r²SCAN predicts that tetragonal NbAuAl2 [No. 123] (biaxially strained by +1% in the (100) plane) has a volume of 16.3 A^3/atom.
TASK predicts that triclinic Ba4As9P3 [No. 1] has a calculated electronic band gap of 1.85 eV.
GGA-PBEsol gives monoclinic Sc2Ge2S7 [No. 12] a volume of 22.6 A^3/atom.
GGA-PBEsol predicts that Ba4Zn [I4/m] has a bulk modulus B0 of 12 GPa.
HSE predicts that BaCaSnO4 [Cmcm] has a ΔHf of -2.35 eV atom⁻¹.
GGA-PBEsol gives TiZn2Sn [P4/mmm] a second-order elastic constant C13 of 62.63 GPa, a second-order elastic constant C33 of 183.8 GPa, a second-order elastic constant C44 of 66.91 GPa, an isotropically averaged Drude plasma energy of 4.778 eV, a Drude plasma frequency for light polarized in the basal plane of 4.840 eV and a free-carrier plasma energy in the c direction of 4.651 eV.
PBEsol+DMFT gives Mn2Fe2InGa3 [Fmmm] (remark: not the ground state) a largest long-lived d-shell local moment in the paramagnetic state of 2.781 μB and a maximum short-time (τ = 0) d-shell moment of 3.114 μB.
PBEsol+D3 gives tetragonal SrB2C2 [No. 140] (remark: doubtful: the gap is so narrow that the bands may be inverted) a CBM effective mass of 0.78 mₑ.
r2SCAN+SOC predicts that B19 CdAu [Pmma] has a mean density of states in a window of roughly ±0.2 eV centred on EF of 0.292 states/eV per atom and an average Fermi velocity of 12.11 10⁵ m/s.
r2SCAN+D3(BJ) gives monoclinic Sb4Se4I3Cl [No. 8] (remark: without LO-TO splitting) a top zone-centre optical mode of 213 1/cm.
HSE gives hexagonal Cs3AsO4 [No. 173] a calculated direct gap Eg,dir of 3.831 eV, a VRH shear modulus G of 2.49 GPa, a polycrystalline Young's modulus (Hill) of 6.69 GPa, a second-order elastic constant C11 of 7.44 GPa, a second-order elastic constant C12 of 5.55 GPa and a second-order elastic constant C13 of 6.89 GPa.
HSE predicts that rhombohedral NiZrF6 [No. 148] has a calculated electronic band gap of 6.37 eV.
HSE predicts that Li5NBr2 [Immm] has a calculated direct gap Eg,dir of 3.534 eV.
MS2 predicts that rock-salt ZrC [No. 225] has a ΔHf of -0.96 eV atom⁻¹. In the lab, ZrC (Fm-3m) shows a formation enthalpy of -196.6 kJ/mol (B1, 298 K).
MACE-MPA-0 (machine-learned potential) gives tetragonal LaHgSbO [No. 129] a second-order elastic constant C44 of 13.44 GPa and a Voigt-Reuss-Hill Poisson ratio ν_VRH of 0.399.
r2SCAN+rVV10 predicts that BP [R-3m] has a calculated direct gap Eg,dir of 2.752 eV. In the lab, BP (F-43m) shows a smallest direct gap of 4.25 eV (film, photo- and electroreflectance).
r²SCAN gives cubic Mg2Si (biaxially strained by +1% in the (111) plane) (remark: without LO-TO splitting) a top zone-centre optical mode of 288 1/cm. When unstrained Mg2Si (Fm-3m) is measured, the highest zone-centre phonon is 267 cm⁻¹ (at 300 K).
LDA gives cubic AlNbO4 [No. 216] a lowest q = 0 optical phonon frequency ν_opt (minus sign if imaginary) of -36.63 1/cm.
WC gives Ga2NP [R3m] (-2% uniaxial strain along [1-100]) a mean density of states in a window of roughly ±0.2 eV centred on EF of 0.074 states/eV per atom.
HSE predicts that orthorhombic BaInAl3 [No. 22] has a calculated electronic band gap of 0.00 eV.
TPSS predicts that cubic MgTlCl3 [No. 221] has a volume of 24.9 A^3/atom.
GGA-PBEsol predicts that RuB [P-6m2] (+2.4% biaxial strain in the (11-20) plane) has a mean density of states in a window of roughly ±0.2 eV centred on EF of 0.278 states/eV per atom, an average Fermi velocity of 6.499 10⁵ m/s, a strain energy per atom of 24.64 meV atom⁻¹ and a half-trace of the in-plane stress tensor (compression negative) of 16.02 GPa.
GGA-PBEsol predicts that rhombohedral Mg2HgZn2S5 [No. 160] (cell parameters taken from Mg2HgZn2Se5) (remark: without LO-TO splitting) has a top zone-centre optical mode of 322 1/cm.
GGA-PBEsol gives tetragonal ZnInGaS4 [No. 82] a CBM effective mass of 0.19 mₑ.